UReB3 (P63/mmc): calculated and measured properties

Lattice constant a. Calculations give 5.061 Å with r²SCAN. In the lab it is 5.083 Å (diffraction).

Volume. Calculations give 11.33 Å³/atom with optB86b-vdW, 11.38 Å³/atom with PBE, 11.1 Å³/atom with HSE06, 11.41 Å³/atom with SevenNet-l3i5 (machine-learned potential), 11.2 Å³/atom with rMS-RPBEl, 10.96 Å³/atom with LDA+SOC, 11.12 Å³/atom with PBEsol, 11.33 Å³/atom with r²SCAN+SOC, 11.47 Å³/atom with MACE-MPA-0 (machine-learned potential), 11.33 Å³/atom with r²SCAN and 10.97 Å³/atom with mBEEF. Experiment gives 11.40 Å³/atom (diffraction).

Lattice constant c. Calculations give 5.097 Å with r²SCAN. In the lab it is 5.095 Å (diffraction).